crystal	symmetry	system	method	remark	result	experimental value
Ga4PAs2Sb	P3m1, no. 156	-	DFT-LDA	without LO-TO splitting	highest Γ-point phonon frequency 355 cm^-1	-
tetragonal TiBaO3	-	-	HSE	-	calculated E_g^dir 3.679 eV	smallest direct gap = 3.05 eV (298 K, optical absorption)
Cd2Zn3O5 (cadmium zinc oxide)	Imm2, no. 44	on the lattice of Mg2Zn3O5	r²SCAN	-	mean nearest-neighbor separation 1.927 Å; average Cd-site bond length (4 nearest neighbors) 2.110 Å	-
ZrSe2 (zirconium selenide)	-	nanosheet, +1.5% uniaxial strain in its plane, at right angles to a shortest lattice vector	GFN1-xTB (tight binding)	-	E_strained − E_unstrained 1.339 meV atom⁻¹; uniaxial membrane stress (negative in compression) 0.656 N/m	-
intermetallic Ru2Co3Cu5	P-6m2, no. 187	-1% biaxial strain in the (10-10) plane	PET-OMat-S (machine-learned potential)	-	average volume per atom 11.9 Å^3/atom	-
L12 FePd3	-	-	GGA-PBEsol	-	net spin moment 1.08 Bohr magnetons per atom	saturation moment per atom = 1.09 μB (Cu3Au type, 0 K, ordered state)
BiSbTe3	-	nanosheet	GGA-PBEsol	without LO-TO splitting	highest Γ-point phonon frequency 170 cm^-1	-
In2Al2N3P	Pmm2	+2.25% biaxial strain in the (001) plane, other dimensions held	GGA-PBEsol	-	calculated band gap 0.00 eV	-
BiSnSbS4	R3m, no. 160	on the lattice of SnBiSbSe4	DFT-LDA	-	density of electronic states g(E) within roughly 0.2 eV on either side of the Fermi level 0.611 states/eV per atom	-
Sr2CuBiO6 (strontium copper bismuth oxide)	Fm-3m, no. 225	-	SCAN	-	calculated band gap 0.00 eV	-
Mn3Li3SbO8	C2/m, no. 12	+3.6% biaxial strain in the (001) plane	GGA-PBEsol	-	length of lattice vector a 10.63 Å; unit cell dimension b 6.364 Å; lattice parameter c 6.046 Å; crystal density 4.383 g/cc; mean nearest-neighbor separation 1.998 Å; distance from oxygen to the closest atom in its first coordination shell 1.949 Å	-
Zr2Rh2BiSb (zirconium rhodium bismuth antimonide)	R3m, no. 160	+0.5% uniaxial strain along [0001]	GGA-PBE	-	average volume per atom 21.7 Å^3/atom	-
MgHgAl4O8 (magnesium mercury aluminum oxide)	F-43m, no. 216	-	GGA-PBEsol	-	crystal density 5.333 g/cc; mean nearest-neighbor separation 1.951 Å; length of lattice vector a 8.310 Å; average Hg-site bond length (4 nearest neighbors) 2.113 Å	-
Re2TaS5Se	-	nanosheet	WC	-	density of electronic states g(E) within roughly 0.2 eV on either side of the Fermi level 0.397 states/eV per atom	-
alpha-MnTe	-	spins ferromagnetic	GGA-PBEsol	-	average volume per atom 20.4 Å^3/atom	MnTe (P63/mmc): volume = 25.08 Å³/atom (diffraction)
wurtzite ZnSe	P6_3mc, no. 186	-	PBEsol+D3(BJ)	-	calculated E_g^dir 1.219 eV	band gap = 2.8 eV (wurtzite, 300 K, direct)
CrVB7C	Pm, no. 6	+1.5% biaxial strain in the (001) plane	GGA-PBEsol	-	density of electronic states g(E) within roughly 0.2 eV on either side of the Fermi level 0.132 states/eV per atom; E_strained − E_unstrained 6.545 meV atom⁻¹; mean biaxial stress (tension positive) 9.201 GPa	-
wurtzite CdS	P63mc	+2% uniaxial strain along [11-20], other dimensions held	GGA-PBEsol	-	lowest q = 0 optical phonon frequency ν_opt (minus sign if imaginary) 45.75 cm^-1	-
GaInNAs	P3m1, no. 156	+1.6% biaxial strain in the (0001) plane	PBE+D3	-	density of electronic states g(E) within roughly 0.2 eV on either side of the Fermi level 0.299 states/eV per atom; average v_F 4.036 10⁵ m/s	-
Pb2GaBiO6 (lead gallium bismuth oxide)	P4/mmm, no. 123	-	GGA-PBEsol	doubtful	density of electronic states g(E) within roughly 0.2 eV on either side of the Fermi level 0.095 states/eV per atom	-
Al2InP2As	P3m1, no. 156	-	GFN1-xTB (tight binding)	-	lowest q = 0 optical phonon frequency ν_opt (minus sign if imaginary) 32.64 cm^-1	-
Ca4RbAsO3	P-6m2, no. 187	-	GGA-PBE	-	lowest q = 0 optical phonon frequency ν_opt (minus sign if imaginary) -28.87 cm^-1; average high-frequency dielectric constant 4.352; static refractive index n(0) averaged over directions 2.086	-
α-quartz SiO2	-	+2% uniaxial strain along [11-20]	GGA-PBEsol	-	average volume per atom 13.1 Å^3/atom	unstrained SiO2 (P3221): volume = 13.03 Å³/atom (diffraction)
Pb2ZrTiO6 (lead zirconium titanium oxide)	P4mm, no. 99	-	HSE	-	calculated E_g^dir 3.929 eV	-
GaAlAs2	P3m1	-	r2SCAN+D3(BJ)	-	reciprocal of the direction-averaged inverse hole effective mass 0.195 m_e	-
TiGe2O6	C2, no. 5	+1.5% biaxial strain in the (001) plane	GGA-PBEsol	-	length of lattice vector a 9.648 Å; unit cell dimension b 5.051 Å; lattice parameter c 5.740 Å; crystal density 3.434 g/cc; mean nearest-neighbor separation 1.753 Å; distance from titanium to the closest atom in its first coordination shell 1.801 Å	-
TaTi2SnSe8 (tantalum titanium tin selenide)	P2/m, no. 10	+2.25% shear strain between [100] and [010]	DFT-LDA	-	calculated band gap 0.00 eV	-
L12 Cu3Pt	-	-	r²SCAN	-	bulk modulus 188 GPa	-
Mn4InAlB4 (manganese indium aluminum boride)	Cmmm, no. 65	-	r²SCAN	-	E_f -0.22 eV/atom	-
InGaN2 (indium gallium nitride)	P3m1, no. 156	-	AM05	-	average volume per atom 13.5 Å^3/atom	-
Na2Ga2S3Se	Pm	-	GGA-PBE	-	crystal density 3.290 g/cc; mean nearest-neighbor separation 2.507 Å; length of lattice vector a 4.297 Å; unit cell dimension b 3.842 Å; lattice parameter c 11.23 Å; lattice parameter β (conventional cell) 100.9 degrees	-
intermetallic Mn3Pd	Pm-3m, no. 221	-	r2SCAN+rVV10	not the ground state	density of electronic states g(E) within roughly 0.2 eV on either side of the Fermi level 1.230 states/eV per atom; average v_F 2.404 10⁵ m/s; spin polarisation near the Fermi level 33.63 %; maximum site-projected spin moment 3.102 μ_B	-